Simulation summary

Task: estimate the DFT (PBEsol) result for Cu2NCl (P3m1).
Answer: energy of formation 0.26 eV/atom

Task: estimate the DFT (PBE) result for Pb2CoReO6 (I4/m).
Answer: energy of formation -1.21 eV/atom

Q: What does PET-OMAD-S+D3(BJ) (machine-learned potential) give for SnSi5C6 (Cm)?
A: The energy of formation is -0.06 eV/atom.

Q: What does DFT (PBE) give for Pb3HfTi2S9 (Cmmm) (remark: doubtful: it includes the strain energy of another functional's geometry)?
A: The energy of formation is -0.89 eV/atom.

Q: What does DFT (PBE) give for L21 Ni2MnGa?
A: The energy of formation is -0.29 eV/atom.
In the lab, Ni2MnGa (Fm-3m) shows a formation enthalpy of -119.2 kJ/mol, or -0.3089 eV/atom (298 K, direct reaction calorimetry).

Task: estimate the optB88-vdW result for Sr2Ge2As3Cl3 (Cm) (remark: doubtful: it includes the strain energy of another functional's geometry).
Answer: energy of formation -1.11 eV/atom

Q: What does DFT (PBEsol) give for Sn2Si4C5Ge (Cm)?
A: The energy of formation is 0.27 eV/atom.

Task: estimate the DFT (PBE) result for NiCr2Se4 (Fd-3m) (remark: doubtful).
Answer: energy of formation -0.45 eV/atom

Task: estimate the SevenNet-0 (machine-learned potential) result for Ti4GaAlC2 (P-6m2).
Answer: energy of formation -0.82 eV/atom

Q: What does SevenNet-0 (machine-learned potential) give for NbW2MoS8 (P-6m2) (remark: doubtful: it includes the strain energy of another functional's geometry)?
A: The energy of formation is -0.88 eV/atom.

Task: estimate the PET-OMAD-S+D3(BJ) (machine-learned potential) result for W2Mo2S7Te (P3m1).
Answer: energy of formation -0.93 eV/atom

Q: What does DFT (LDA) give for TaNbW2S4Se4 (P-6m2)?
A: The energy of formation is -0.93 eV/atom.

Task: estimate the MACE-MPA-0 (machine-learned potential) result for HfNbO4 (P21).
Answer: energy of formation -3.10 eV/atom

Q: What does SCAN give for NbTi3Ge4 (Pmmm) (remark: doubtful: it includes the strain energy of another functional's geometry)?
A: The energy of formation is -0.49 eV/atom.

Task: estimate the vdW-DF-cx result for SbAlO3 (P4mm) (remark: doubtful: it includes the strain energy of another functional's geometry).
Answer: energy of formation -2.16 eV/atom

Q: What does DFT (PBEsol) give for CrPt2CoO4 (P-1)?
A: The energy of formation is -1.13 eV/atom.

Q: What does PET-OMat-S (machine-learned potential) give for TaSiC2 (Pm)?
A: The energy of formation is 0.06 eV/atom.

Task: estimate the AM05 result for Ti2CoCu (P4mm).
Answer: energy of formation -0.13 eV/atom

Task: estimate the r2SCAN+rVV10 result for In2SbP (P4mm).
Answer: energy of formation 0.05 eV/atom

Task: estimate the PET-OMat-S (machine-learned potential) result for Mg6Zn2GaN (P4/mmm).
Answer: energy of formation 0.05 eV/atom

Task: estimate the DFT (PBEsol) result for Au5Sn (R32) (remark: doubtful: it includes the strain energy of another functional's geometry).
Answer: energy of formation -0.06 eV/atom
Experimentally, it has a formation enthalpy of -34.8 kJ/mol, or -0.0601 eV/atom (ζ′, hcp).

Task: estimate the DFT (PBEsol) result for rock salt AgCl (Fm-3m) (relaxed from P21/m) (remark: doubtful: it includes the strain energy of another functional's geometry).
Answer: energy of formation -0.41 eV/atom
Experimentally, it has a formation enthalpy of -127.1 kJ/mol (298 K).

Task: estimate the DFT (PBEsol) result for rutile HfO2 (P42/mnm) (remark: doubtful: it includes the strain energy of another functional's geometry).
Answer: energy of formation -3.64 eV/atom
In experiments on HfO2 (phase not stated), the formation enthalpy is -1113 kJ/mol (298 K).

Task: estimate the PW91 result for LuTaO4 (P21).
Answer: energy of formation -3.37 eV/atom